First-principles data

When a nanosheet of Ge2NBr (Pmn21) (1 ML) is calculated with PBE0@PBE, the electron affinity (EA) is 3.9 eV.
We ran PET-OMat-S (machine-learned potential) on chalcopyrite LiGaTe2 and found that its mean atomic volume is 31 Å³/atom.
We ran DFT (PBE) on an aluminum atom occupying a germanium lattice site in Ge3N4 (I-43d) (1/12 substitution) and found that its total spin magnetic moment of the cell is 1 μB and its largest local magnetic moment (spin contribution) is 0.033 μB.
When Cu (Fm-3m) is measured, the mean surface energy is 1.65 J/m². When the (0001) facet of 4H-Cu (P63/mmc) (4.2 Å thin film) is calculated with PET-OMat-S (machine-learned potential), the γ_surf is 1.4 J/m^2.
When BAs (F-43m) is measured, the volume is 13.63 Å³/atom (diffraction). When cubic BAs (F-43m) is calculated with DFT (PBE), the mean atomic volume is 14 Å³/atom.
We ran vdW-DF-C09 on the (110) facet of PtCoGeSi (P4mm) (7.0 Å thin film) and found that its work function is 4.9 eV.
When a neutral calcium vacancy in CsCaBr3 (P63/mmc) (supercell size: 30 atoms) is calculated with DFT (PBEsol), the total spin magnetic moment of the cell is 2 μB.
When a cadmium atom occupying an aluminum lattice site in Ge2SbAlTe5 (P3m1) (1/4 substitution) is calculated with DFT (PBEsol), the calculated ε(lowest unoccupied) − ε(highest occupied) is 0.000 eV.
We ran DFT (PBE) on the (11-20) surface of Mg2CdZn2S5 (R3m) (7.9 Å film) and found that its electron affinity (EA) is 3.5 eV.
We ran DFT (r2SCAN) on the (100) facet of IrCu2Al3 (Cmmm) (4.2 Å thin film) and found that its work function is 4.7 eV.
We ran LCBOP (force field) on a neutral C vacancy (site 1 of 2) in graphite (C) (P63/mmc) (under +3% of biaxial strain in the (0001) plane, 48-atom cell, from the pure elements) (remark: doubtful: it includes the strain energy of another functional's geometry) and found that its energy of formation is 7.1 eV.
When ordered Zn0.25Cd0.75Te (P-43m) is calculated with DFT (PBE), the volumetric mass density is 5.554 g/cm³, the average nearest-neighbor distance is 2.753 Å, the lattice parameter along the a axis is 6.487 Å, the average bond length from Cd to its 4 closest atoms is 2.849 Å and the average bond length from Zn to its 4 closest atoms is 2.695 Å.